First-principles data

Ruddlesden–Popper O7Sr3Ti2, -1.6% biaxial strain in the (001) plane by r2SCAN+D3(BJ)-ATM -> wavenumber of the lowest-lying optical phonon at the Brillouin zone centre (negative if imaginary) 97.92 cm⁻¹, relative permittivity ε_r (electronic contribution, averaged over directions) 4.922, direction-averaged n(0) 2.219, n_e − n_o -0.063 [expt.: unstrained O7Sr3Ti2 (I4/mmm): electronic permittivity = 4.7 (powder, infrared reflectivity fit)]
Cs2TiCl4Br2 (space group C2/m), on the lattice of Cs2HfCl4Br2 by vdW-DF2 -> wavenumber of the lowest-lying optical phonon at the Brillouin zone centre (negative if imaginary) 34.16 cm⁻¹
tetragonal BeGeHgSe4 (space group #82) by r²SCAN -> wavenumber of the lowest-lying optical phonon at the Brillouin zone centre (negative if imaginary) 50.99 cm⁻¹
HfZrS2Te2 (space group P-3m1) by rVV10 -> wavenumber of the lowest-lying optical phonon at the Brillouin zone centre (negative if imaginary) 25.57 cm⁻¹
tetragonal Ge2ScZr3 (space group #115) by PBEsol -> wavenumber of the lowest-lying optical phonon at the Brillouin zone centre (negative if imaginary) 107.4 cm⁻¹, phonon contribution to the basal-plane electrical resistivity at 300 K 49.76 μΩ·cm, phonon contribution to the c-axis resistivity at 300 K 102.0 μΩ·cm, dimensionless electron–phonon coupling λ_el-ph 0.628, electron MFP at 300 K 2.740 nm
tetragonal NbRuZr (space group #107), on the lattice of TaNbRu by r²SCAN -> wavenumber of the lowest-lying optical phonon at the Brillouin zone centre (negative if imaginary) 169.6 cm⁻¹
Ba2Zn2AsSbF2 (space group P4mm), -1% uniaxial strain along [100] by PBEsol (remark: doubtful: the smearing may have much effect on the result) -> wavenumber of the lowest-lying optical phonon at the Brillouin zone centre (negative if imaginary) 46.11 cm⁻¹
tetragonal LiNaSc2Se4 (space group #82) by PBEsol -> wavenumber of the lowest-lying optical phonon at the Brillouin zone centre (negative if imaginary) 56.57 cm⁻¹, relative permittivity ε_r (electronic contribution, averaged over directions) 4.920, direction-averaged n(0) 2.218, n_e − n_o 0.035
rhombohedral Cd2GaIn3O8 (space group #166) by PET-OMAD-S (machine-learned potential) -> wavenumber of the lowest-lying optical phonon at the Brillouin zone centre (negative if imaginary) 84.71 cm⁻¹, direction-averaged lattice contribution to the thermal conductivity at 300 K 11.05 W m⁻¹ K⁻¹, lattice thermal conductivity perpendicular to the c axis at 300 K 10.85 W m⁻¹ K⁻¹, c-axis lattice thermal conductivity at 300 K 11.45 W m⁻¹ K⁻¹, average lattice thermal conductivity of the isotopically pure crystal at 300 K 11.16 W m⁻¹ K⁻¹
orthorhombic Ge2Si2TaW (space group #65) by PBEsol -> wavenumber of the lowest-lying optical phonon at the Brillouin zone centre (negative if imaginary) 121.6 cm⁻¹, dimensionless electron–phonon coupling λ_el-ph 0.226, electron MFP at 300 K 14.31 nm
zinc-blende mercury(II) selenide (space group #216), -1% uniaxial strain along [111] by N12 -> wavenumber of the lowest-lying optical phonon at the Brillouin zone centre (negative if imaginary) 117.6 cm⁻¹
orthorhombic AuTa (space group #67), at 20 GPa by PBEsol -> wavenumber of the lowest-lying optical phonon at the Brillouin zone centre (negative if imaginary) 60.56 cm⁻¹
rhombohedral AuK3Se2 (space group #167) by PBEsol -> wavenumber of the lowest-lying optical phonon at the Brillouin zone centre (negative if imaginary) 47.15 cm⁻¹, relative permittivity ε_r (electronic contribution, averaged over directions) 3.877, direction-averaged n(0) 1.969, n_e − n_o 0.425
Mo3Ir (space group Pm-3n), +2% uniaxial strain along [111] by HSE06 -> wavenumber of the lowest-lying optical phonon at the Brillouin zone centre (negative if imaginary) 67.47 cm⁻¹
rhombohedral Al3AsIn4N6 (space group #160) by PBEsol -> wavenumber of the lowest-lying optical phonon at the Brillouin zone centre (negative if imaginary) 35.76 cm⁻¹
cubic ScOF (scandium oxide fluoride) (space group #216) by PET-OMat-S (machine-learned potential) -> wavenumber of the lowest-lying optical phonon at the Brillouin zone centre (negative if imaginary) 243.2 cm⁻¹